Simulation summary

[HSE06+D3] Ba2HfS4 (I4/mmm): enthalpy of formation = -2.2 eV/atom
[r2SCAN+rVV10] In3AsP2 (Cc): enthalpy of formation = -0.4 eV/atom
[r2SCAN] Cr3Te2S2 (C2/m): enthalpy of formation = -0.7 eV/atom
[r2SCAN] LiCuO (I4/mmm): enthalpy of formation = -1.3 eV/atom; vs expt.: formation enthalpy = -391.9 kJ/mol (powder, 298 K, oxide melt drop solution calorimetry)
[HSEsol] V2O5 (vanadium pentoxide) (P4/n): enthalpy of formation = -2.4 eV/atom; vs expt.: V2O5 (Pmmn): formation enthalpy = -1600 kJ/mol (298 K)
[r2SCAN] Ni5Zn2Sb (I4/mmm): enthalpy of formation = -0.2 eV/atom
[HSE06] La6Sn3N2 (I4/mmm): enthalpy of formation = -1.1 eV/atom
[r2SCAN] TbCrO4 (terbium chromate(V)) (I4_1/amd): enthalpy of formation = -2.8 eV/atom